rhombohedral GaAl₃P₂Se₂ [No. 160] by HSE06 -> calculated minimum direct band gap 2.08 eV
perovskite CsCaH3 [Pm-3m], ion: H, by: vacancy by the learned potential PET-MAD (on structures that it relaxed and DFT didn't) -> H vacancy migration barrier from a machine-learned potential 0.51 eV, H vacancy migration barrier for 3D diffusion (machine-learning potential) 0.51 eV
GaAs containing 10^20.35 Be atoms/cm³, grown at 600 °C and anion richness 0.5 (0 = anion-poor, 1 = anion-rich) by VASP (PBEsol with hybrid band edges) -> log10 hole carrier concentration (cm-3) 19.85, solute supersaturation Δμ 0.160 eV
CsSrBr3 [Pnma] by r²SCAN+rVV10 -> crystal density 3.84 g/cc, cohesive energy per atom 3.72 eV atom⁻¹
wolframite-type GaTaO₄ by r2SCAN -> electronic part of the relative permittivity at the r²SCAN level 4.63
tetragonal HfGeTe [No. 129], face: (0 0 1) by r2SCAN -> dominant facet family's share of the equilibrium crystal shape (ECS) area 87 %, elongation of the Wulff shape 1, relative area of the {001} form in the equilibrium morphology 87 %
monoclinic AcB₃O₆ [No. 15] by r2SCAN -> heat of formation -3.0 eV atom⁻¹
BaIn2O4 [P21/m] by HSE06 -> calculated minimum direct band gap 3.74 eV [expt.: BaIn2O4 (monoclinic, P21/c): band gap = 2.8 eV (powder, diffuse reflectance)]